Computed values

an estimate of Ce³⁺'s light (r²SCAN+U ΔSCF and a learned potential's force constants) run on orthorhombic NaCaLuF6 (Imm2, no. 44) finished: estimated Ce³⁺ Stokes shift = 0.13 eV, est. emission FWHM per band (Ce³⁺ doublet, 300 K) = 150 meV
an estimate of Ce³⁺'s light (r²SCAN+U ΔSCF and a learned potential's force constants) run on tetragonal tristrontium silicate (Sr3SiO5) (P4/ncc, no. 130) finished: estimated Ce³⁺ Stokes shift = 0.36 eV, est. emission FWHM per band (Ce³⁺ doublet, 300 K) = 245 meV
an estimate of Ce³⁺'s light (r²SCAN+U ΔSCF and a learned potential's force constants) run on orthorhombic tricalcium disilicate (Ca3Si2O7) (Ima2, no. 46) finished: estimated Ce³⁺ Stokes shift = 0.30 eV, est. emission FWHM per band (Ce³⁺ doublet, 300 K) = 230 meV
an estimate of Ce³⁺'s light (r²SCAN+U ΔSCF and a learned potential's force constants) run on rhombohedral strontium orthoborate (Sr3(BO3)2) (R-3c, no. 167) finished: estimated Ce³⁺ Stokes shift = 0.34 eV, est. emission FWHM per band (Ce³⁺ doublet, 300 K) = 231 meV
an estimate of Ce³⁺'s light (r²SCAN+U ΔSCF and a learned potential's force constants) run on orthorhombic BaAl2Se4 (Cccm, no. 66) finished: estimated Ce³⁺ Stokes shift = 0.04 eV, est. emission FWHM per band (Ce³⁺ doublet, 300 K) = 75 meV
an estimate of Ce³⁺'s light (r²SCAN+U ΔSCF and a learned potential's force constants) run on sodalite-type Sr4Al6WO16 (I-43m, no. 217) (remark: in a strongly distorted host) finished: estimated Ce³⁺ Stokes shift = 0.47 eV, est. emission FWHM per band (Ce³⁺ doublet, 300 K) = 278 meV
an estimate of Ce³⁺'s light (PBEsol ΔSCF and a learned potential's force constants) run on La2Si3O9 (P63/m) finished: estimated Ce³⁺ Stokes shift = 0.44 eV, est. emission FWHM per band (Ce³⁺ doublet, 300 K) = 289 meV
an estimate of Ce³⁺'s light (PBEsol ΔSCF and a learned potential's force constants) run on cubic La3Al5O12 (Ia-3d, no. 230) finished: estimated Ce³⁺ Stokes shift = 0.30 eV, est. emission FWHM per band (Ce³⁺ doublet, 300 K) = 241 meV